Computed values

## rhombohedral FeBiO₃ in R3c, rhombohedral
DD-PBE0 results
calculated maximum gap around the Fermi energy: 2.079 eV
calculated ε(lowest unoccupied) − ε(highest occupied): 2.079 eV
largest atomic spin magnetic moment: 3.807 Bohr magnetons
experimental value: ordered moment = 3.9 μB (for Fe, give or take 0.2, including the spin that spreads onto neighbouring oxygen, at 5 K, by inelastic neutron scattering, on a single crystal)